Computed values

Zr3Mo3C4Si2 [P-3m1] / DFT (PBE) / ρ: 6.876 g/cc / average nearest-neighbor distance ⟨dNN⟩: 2.281 Å / lattice constant a: 3.214 Å / unit-cell edge length c: 17.97 Å / average Zr-site bond length (first coordination sphere): 2.293 Å
Zr3Sn3N8 [R-3m] / DFT (PBE) / ρ: 6.448 g/cc / average nearest-neighbor distance ⟨dNN⟩: 2.122 Å / lattice constant a: 6.447 Å / unit-cell edge length c: 15.92 Å / ⟨d⟩ from the Sn site to its 6 NNs: 2.220 Å
B1 carborundum / DFT (PBE) / ρ: 3.988 g/cc / average nearest-neighbor distance ⟨dNN⟩: 2.029 Å / lattice constant a: 4.057 Å / shortest interatomic distance involving Si: 2.029 Å; vs experiment: SiC (α (2H), P63mc): density 3.18 g/cm³ (single crystal, whiskers)
Li5As [R32] / DFT (PBE) / ρ: 1.854 g/cc / average nearest-neighbor distance ⟨dNN⟩: 2.760 Å / lattice constant a: 4.937 Å / unit-cell edge length c: 13.95 Å / ⟨d⟩ from the As site to its 12 NNs: 2.835 Å
layered hexagonal AlN [P63/mmc], started as P63/mmc / DFT (r2SCAN) / ρ: 3.483 g/cc / average nearest-neighbor distance ⟨dNN⟩: 1.902 Å / lattice constant a: 3.294 Å / shortest interatomic distance involving Al: 1.902 Å; vs experiment: AlN (point group 6mm, P63mc): density 3.26 g/cm³
PbMnO3 (lead manganite) [P63/mmc] / DFT (PBE) / ρ: 7.833 g/cc / average nearest-neighbor distance ⟨dNN⟩: 2.088 Å / lattice constant a: 5.553 Å / unit-cell edge length c: 4.923 Å / ⟨d⟩ from the Pb site to its 12 NNs: 2.897 Å
NaBi2 [Fd-3m] / DFT (r2SCAN) / ρ: 7.100 g/cc / average nearest-neighbor distance ⟨dNN⟩: 3.507 Å / lattice constant a: 9.379 Å / ⟨d⟩ from the Na site to its 16 NNs: 3.932 Å
Hf3CN [R3m] / DFT (PBEsol) / ρ: 13.28 g/cc / average nearest-neighbor distance ⟨dNN⟩: 2.240 Å / lattice constant a: 3.237 Å / unit-cell edge length c: 23.20 Å / average Hf-site bond length (first coordination sphere): 2.260 Å
CuAu-ordered Ga0.5Al0.5N / DFT (PBEsol) / ρ: 4.739 g/cc / average nearest-neighbor distance ⟨dNN⟩: 1.909 Å / lattice constant a: 3.143 Å / unit-cell edge length c: 4.425 Å / shortest interatomic distance involving Ga: 1.949 Å
ordered Sn1.5Ge0.5C [P63mc] / DFT (PBEsol) / ρ: 6.412 g/cc / average nearest-neighbor distance ⟨dNN⟩: 2.260 Å / lattice constant a: 3.754 Å / unit-cell edge length c: 19.21 Å / average Sn-site bond length (first coordination sphere): 2.246 Å
ordered Hf0.5Zr0.5SnO4 [I-4] / DFT (PBEsol) / ρ: 7.792 g/cc / average nearest-neighbor distance ⟨dNN⟩: 2.014 Å / lattice constant a: 5.071 Å / unit-cell edge length c: 10.53 Å / ⟨d⟩ from the Sn site to its 4 NNs: 1.991 Å
herzenbergite (stannous sulfide) / rVV10 / ρ: 4.822 g/cc / average nearest-neighbor distance ⟨dNN⟩: 2.681 Å / lattice constant a: 11.53 Å / lattice parameter b: 4.067 Å / unit-cell edge length c: 4.429 Å / ⟨d⟩ from the S site to its 3 NNs: 2.701 Å; vs experiment: density 5.08 g/cm³ (orthorhombic), a = 3.98, b = 4.33, c = 11.18 Å (orthorhombic layered, on the paper's own axes)
Ca2Zn2S3Se [P3m1] / DFT (PBE) / ρ: 3.041 g/cc / average nearest-neighbor distance ⟨dNN⟩: 2.515 Å / lattice constant a: 4.170 Å / unit-cell edge length c: 14.00 Å / ⟨d⟩ from the Ca site to its 4 NNs: 2.674 Å
NaAu5 [P6/mmm] / DFT (r2SCAN) / ρ: 13.59 g/cc / average nearest-neighbor distance ⟨dNN⟩: 2.863 Å / lattice constant a: 5.580 Å / unit-cell edge length c: 4.567 Å / ⟨d⟩ from the Na site to its 18 NNs: 3.477 Å
zinc-blende CdSe [F-43m], +1% biaxial strain in the (001) plane / DFT (PBEsol) / ρ: 5.600 g/cc / average nearest-neighbor distance ⟨dNN⟩: 2.642 Å / shortest Se–X distance (X in the first shell): 2.642 Å / largest Se–ligand distance in the first coordination shell: 2.642 Å / strain perpendicular to the (001) plane: -1.454 %; vs experiment: unstrained CdSe (zinc blende, F-43m): density 5.66 g/cm³
WTaSi4 [Cmmm] / DFT (PBE) / ρ: 9.303 g/cc / average nearest-neighbor distance ⟨dNN⟩: 2.663 Å / lattice constant a: 4.608 Å / lattice parameter b: 8.021 Å / unit-cell edge length c: 4.609 Å / ⟨d⟩ from the Ta site to its 10 NNs: 2.665 Å
InScNAs [P3m1] / DFT (PBE) / ρ: 4.958 g/cc / average nearest-neighbor distance ⟨dNN⟩: 2.302 Å / lattice constant a: 3.881 Å / unit-cell edge length c: 6.386 Å / ⟨d⟩ from the Sc site to its 3 NNs: 2.257 Å
La2NiMnS6 [Fm-3m] / DFT (PBEsol) / ρ: 5.264 g/cc / average nearest-neighbor distance ⟨dNN⟩: 2.434 Å / lattice constant a: 9.032 Å / ⟨d⟩ from the Ni site to its 6 NNs: 2.239 Å
WC-type hafnium(III) nitride / DFT (PBE) / ρ: 13.18 g/cc / average nearest-neighbor distance ⟨dNN⟩: 2.308 Å / lattice constant a: 3.101 Å / unit-cell edge length c: 2.912 Å / shortest interatomic distance involving Hf: 2.308 Å; vs experiment: HfN (Fm-3m): density 14 g/cm³
HfReS2Se2 [P3m1] / PBE+D3(BJ) / ρ: 7.877 g/cc / average nearest-neighbor distance ⟨dNN⟩: 2.511 Å / lattice constant a: 3.438 Å / unit-cell edge length c: 24.17 Å / ⟨d⟩ from the Hf site to its 6 NNs: 2.589 Å
NbVC2 [P4/mmm] / DFT (PBEsol) / ρ: 6.962 g/cc / average nearest-neighbor distance ⟨dNN⟩: 2.148 Å / lattice constant a: 3.053 Å / unit-cell edge length c: 4.296 Å / ⟨d⟩ from the Nb site to its 6 NNs: 2.155 Å
LaFeO3 (lanthanum iron oxide) [R-3c], started as R3c / DFT (PBEsol) / ρ: 7.175 g/cc / average nearest-neighbor distance ⟨dNN⟩: 2.038 Å / lattice constant a: 5.447 Å / unit-cell edge length c: 13.12 Å / shortest interatomic distance involving Fe: 1.934 Å; vs experiment: LaFeO3 (perovskite, Pnma): density 6.631 g/cm³ (from unit-cell volume)
In [I4/mmm] / DFT (PBEsol) / ρ: 7.434 g/cc / average nearest-neighbor distance ⟨dNN⟩: 3.231 Å / lattice constant a: 3.893 Å / unit-cell edge length c: 3.385 Å / ⟨d⟩ from the In site to its 6 NNs: 3.231 Å; vs experiment: density 7.3 g/cm³ (face-centred tetragonal, 293 K), a = 3.251, c = 4.947 Å (body-centred tetragonal)
Sc2SeTe2 [R3m] / PBE+D3(BJ) / ρ: 5.230 g/cc / average nearest-neighbor distance ⟨dNN⟩: 2.773 Å / lattice constant a: 3.999 Å / unit-cell edge length c: 29.16 Å / ⟨d⟩ from the Sc site to its 6 NNs: 2.861 Å
Mg2ZrHfS6 [R3] / DFT (PBE) / ρ: 3.997 g/cc / average nearest-neighbor distance ⟨dNN⟩: 2.535 Å / lattice constant a: 6.451 Å / unit-cell edge length c: 17.66 Å / ⟨d⟩ from the Hf site to its 6 NNs: 2.553 Å
ordered Sn2.5Ge1.5C [Cm] / DFT (PBE) / ρ: 5.863 g/cc / average nearest-neighbor distance ⟨dNN⟩: 2.345 Å / lattice constant a: 13.34 Å / lattice parameter b: 3.991 Å / unit-cell edge length c: 10.12 Å / cell angle beta (conventional cell): 118.6 °
WTaSe3Te [P3m1] / PBE+D3(BJ) / ρ: 9.348 g/cc / average nearest-neighbor distance ⟨dNN⟩: 2.597 Å / lattice constant a: 3.395 Å / unit-cell edge length c: 12.98 Å / ⟨d⟩ from the Ta site to its 6 NNs: 2.671 Å
C14 Laves phase ScRe2 / DFT (PBE) / ρ: 13.34 g/cc / average nearest-neighbor distance ⟨dNN⟩: 2.745 Å / lattice constant a: 5.288 Å / unit-cell edge length c: 8.584 Å / ⟨d⟩ from the Sc site to its 16 NNs: 3.124 Å; vs experiment: a = 5.27, c = 8.59 Å (MgZn2 type)
Cu3HgC [Pm-3m], -2.4% biaxial strain in the (001) plane / DFT (PBE) / ρ: 10.69 g/cc / average nearest-neighbor distance ⟨dNN⟩: 2.136 Å / shortest Cu–X distance (X in the first shell): 1.956 Å / largest Cu–ligand distance in the first coordination shell: 2.046 Å / strain perpendicular to the (001) plane: 2.071 %
fcc Ir [Fm-3m] / DFT-LDA / ρ: 22.83 g/cc / average nearest-neighbor distance ⟨dNN⟩: 2.704 Å / lattice constant a: 3.824 Å / ⟨d⟩ from the Ir site to its 12 NNs: 2.704 Å; vs experiment: density 22.42 g/cm³ (fcc, 293 K), a = 3.83 Å (fcc, 298 K)
ordered Ge0.25Sn0.75O2 [R3m] / DFT (PBEsol) / ρ: 2.894 g/cc / average nearest-neighbor distance ⟨dNN⟩: 1.832 Å / lattice constant a: 6.072 Å / unit-cell edge length c: 30.01 Å / ⟨d⟩ from the Sn site to its 4 NNs: 1.909 Å
CoPtB [Ima2] / DFT (PBEsol) / ρ: 14.15 g/cc / average nearest-neighbor distance ⟨dNN⟩: 2.082 Å / lattice constant a: 4.479 Å / lattice parameter b: 5.305 Å / unit-cell edge length c: 5.233 Å / ⟨d⟩ from the Pt site to its 15 NNs: 2.625 Å